DFT results

compound & symmetry & system & lab value & theory & remark & result \\
\hline
Sn$_{2}$Pb$_{4}$S$_{4}$TeSe & No. 38 & - & - & PBE & - & directional harmonic mean hole mass ⟨1/m$_{h}$*⟩⁻¹ 0.609 m₀ \\
PbSnGe$_{3}$SiN$_{8}$ & No. 6 & - & - & optB88-vdW & doubtful & directional harmonic mean hole mass ⟨1/m$_{h}$*⟩⁻¹ 1.690 m₀ \\
Co$_{3}$TaLi$_{4}$O$_{8}$ & No. 166 & - & - & PBEsol & - & mean atomic volume 9.0 Å³/atom \\
antifluorite Rb2Se & Fm-3m & +2.4% biaxial strain in the (110) plane & unstrained Rb2Se (Fm-3m): density 3.22 g/cm³ & PBE & - & theoretical density 3.015 g/cm³; avg. NN distance r$_{NN}$ 3.514 Å; min. Rb–1NN distance 3.514 Å; distance from rubidium to the furthest atom in its first coordination sphere 3.586 Å; lattice strain perpendicular to the (110) planes -1.956 % \\
cristobalite-type BAsO$_{4}$ & - & +3% uniaxial deformation along [110], cell otherwise fixed & - & PET-OMAD-S+D3(BJ) (machine-learned potential) & - & strain energy 3.120 meV per atom; uniaxial stress σ (positive in tension) 2.732 GPa \\
InSc$_{4}$YN$_{6}$ & No. 12 & - & - & LDA & doubtful & effective mass of electrons 0.33 m₀ \\
CrLi$_{4}$F$_{7}$ & No. 216 & - & - & r2SCAN & - & total magnetic moment per atom 0.25 μB per atom \\
loellingite FeAs$_{2}$ & - & at the lattice parameters of RuAs$_{2}$ & - & LDA & - & theoretical minimum direct band gap 0.320 eV \\
Ge$_{3}$SiO$_{8}$ & No. 25 & - & - & PBE & - & relative energy vs. Immm ordering 3.574 meV per atom \\
GeSi$_{4}$C$_{4}$Sn & No. 156 & - & - & PET-OMat-S (machine-learned potential) & - & formation energy per atom 0.28 eV per atom \\
TlAgTe & No. 62 & (001) biaxial strain, ε = +1.6% & unstrained TlAgTe (Pnma): volume 27.63 Å³/atom (diffraction) & PBE & - & mean atomic volume 29.3 Å³/atom \\
HfTi3O8 & C222 & +0.75% uniaxial strain along [100] & - & PBEsol & - & strain energy 0.310 meV per atom; uniaxial stress σ (positive in tension) 1.175 GPa \\
TiBaO$_{3}$ & No. 38 & (001) biaxial strain, ε = +1.5% & - & rigid-ion Morse (force field) & doubtful & strain energy 6.061 meV per atom; mean in-plane stress σ$_{∥}$ (positive = tensile) 4.928 GPa \\
Al$_{2}$TeSe & No. 123 & - & - & PBEsol & - & formation energy per atom -0.03 eV per atom \\
CuMn2BiSe4 & Cm & -2% uniaxial strain along [010] & - & PBEsol & - & mean atomic volume 23.8 Å³/atom \\
La2MoFeGe2 & P-4m2 & on the lattice of La2MoFeSi2 & - & PBE & - & density of states within about 0.2 eV of the Fermi energy 1.009 states/eV per atom; spin polarization near the Fermi level -22.56 %; largest local magnetic moment (spin contribution) 2.301 Bohr magnetons \\
GaInAsSb & No. 156 & (0001) biaxial strain, ε = +1% & - & PBEsol & - & density of states within about 0.2 eV of the Fermi energy 0.121 states/eV per atom \\
VCrTe$_{4}$ & No. 10 & - & - & rev-vdW-DF2 & - & mean atomic volume 25.2 Å³/atom \\
Ni$_{3}$Co$_{3}$Mn$_{2}$ & No. 25 & - & - & PBEsol & - & density of states within about 0.2 eV of the Fermi energy 1.431 states/eV per atom; spin polarization near the Fermi level 47.03 %; largest local magnetic moment (spin contribution) 2.431 Bohr magnetons \\
TiN & - & +1.5% uniaxial deformation along [110], cell otherwise fixed & - & PET-OMAD-S (machine-learned potential) & - & strain energy 3.150 meV per atom; uniaxial stress σ (positive in tension) 7.186 GPa \\
cubic perovskite NbSrO$_{3}$ & No. 221 & (001) plane strained biaxially by +1%, remaining dimensions unchanged & - & PBE & - & density of states within about 0.2 eV of the Fermi energy 0.259 states/eV per atom; strain energy 3.054 meV per atom; mean in-plane stress σ$_{∥}$ (positive = tensile) 3.934 GPa \\
TiS$_{2}$ & No. 164 & (0001) biaxial strain, ε = -1.5% & - & PBEsol & - & density of states within about 0.2 eV of the Fermi energy 0.216 states/eV per atom; ⟨v$_{F}$⟩ 3.882 10⁵ m/s \\
In$_{5}$GaN$_{6}$ & No. 187 & - & - & LDA & - & density of states within about 0.4 eV of the Fermi energy 0.159 states/eV per atom \\
NiPS3 & C2/m & +3% uniaxial strain along [100] & - & PBE+D3(BJ) & not the ground state & total magnetic moment per atom 0.38 μB per atom \\